Compound & Symmetry & Case & Functional & Volume [Å³/atom] & measured \\
\hline
trigonal Cl6 Ti1 V1 & P-31m, trigonal & -1.6% uniaxial strain along [0001] & PBE+D3(BJ) & 23.2 & - \\
orthorhombic C1 O6 Si2 & C222, orthorhombic & - & DFT (PBE) & 11.8 & - \\
cubic Ag2 Mg1 Sc1 & Fm-3m, cubic & -2.4% biaxial strain in the (110) plane & DFT (PBEsol) & 17.8 & - \\
trigonal Al1 Ga1 N2 & P3m1, trigonal & +1% biaxial strain in the (0001) plane & DFT (PBE) & 11.4 & - \\
tetragonal Al2 Hf1 O6 Pb1 & P4/mmm, tetragonal & - & revPBE & 10.7 & - \\
tetragonal Co7 Fe8 Ni1 & P4/mmm, tetragonal & -0.5% biaxial strain in the (001) plane & DFT (PBE) & 11.5 & - \\
tetragonal La4Ni3O10 & - & - & PBE+U & 12.4 & La4Ni3O10 (Cmce): volume 12.16 Å³/atom (diffraction) \\
PdIn & Pm-3m & - & DFT (r2SCAN) & 17.5 & - \\